With PBEsol+DMFT, we obtain for intermetallic NbW4 (space group I4/m, No. 87) a calculated band gap of 0.00 eV. Calculations on KGaPH (space group P3m1) with PET-MAD-S 1.6 (machine-learned potential) (remark: without LO-TO splitting) yield a top optical phonon of 1596 cm⁻¹. With SevenNet-l3i5 (machine-learned potential), we obtain for molybdenum zirconium nitride (Mo4ZrN4) (space group I4/m, No. 87) an elastic constant C11 of 281.0 GPa, an elastic constant C12 of 216.6 GPa, an elastic constant C13 of 178.0 GPa, an elastic constant C33 of 580.4 GPa and an elastic constant C44 of -163.0 GPa. Calculations on Ti2AuZn (space group I4/mmm) with vdW-DF3-opt1 yield an energy of formation of -0.33 eV per atom. With r²SCAN, we obtain for RbClF (space group I4/mmm, No. 139) an energy of formation of -2.01 eV per atom. With GGA-PBEsol, we obtain for WCoPtNi (space group P-1) (remark: doubtful: it relaxed to a cell whose proportions differ from the given one's by over 8%) a volume of 12.7 Å³ per atom. Calculations on SrMoF6 (space group I4/m) (+1% uniaxial strain along [110]) with MACE-MPA-0 (machine-learned potential) yield a volume of 22.2 Å³ per atom. Calculations on magnesium zinc indium selenide (MgZn2In2Se6) (space group P1, No. 1) (-2% (100) biaxial strain) with MACE-MPA-0 (machine-learned potential) yield a lowest optical phonon at the zone centre (negative if imaginary) of 45.07 cm⁻¹. Calculations on WTaNbMo3 (space group Cmm2) with PET-MAD-S 1.6 (machine-learned potential) yield a shear modulus (Hill average) of 80.95 GPa, a Young's modulus (Hill average) of 210.2 GPa, a Poisson's ratio (Hill average) of 0.298, a longitudinal speed of sound in a polycrystal of 4.742 km/s, a transverse speed of sound in a polycrystal of 2.542 km/s and an elastic Debye temperature of 332.2 K. With r²SCAN, we obtain for ordered Na2AgBr0.5Cl2.5 (space group Cmmm, No. 65) a static permittivity of 7.6. With GW (G0W0 from r2SCAN), we obtain for Ga4C3 (space group R-3m) (+1.6% biaxial strain in the (0001) plane) a calculated smallest direct gap of 1.877 eV. Calculations on famatinite Cu3SbS4 (space group I-42m) (+2% uniaxial strain along [100], other dimensions held) with SevenNet-l3i5 (machine-learned potential) (remark: without LO-TO splitting) yield a top optical phonon of 294 cm⁻¹. Experimentally, Cu3SbS4 (I-42m) has a highest zone-centre phonon of 344 cm⁻¹ (film, Raman).